First-principles data

Within GGA-PBE, CoAg in #187 is found to have a density of states within about 0.2 eV of the Fermi level of 1.075 states/eV per atom, a mean Fermi velocity of 3.156 10⁵ m/s, a spin polarisation near the Fermi level of -72.74 % and a largest spin moment on one atom of 1.785 μB.
Co₂Si in #194 (at 6 GPa) was studied in MACE-MPA-0 (machine-learned potential), where its volume equals 11 Å³/atom. Experimentally, Co2Si (Pnma) at ambient pressure has a volume of 10.89 Å³/atom (diffraction).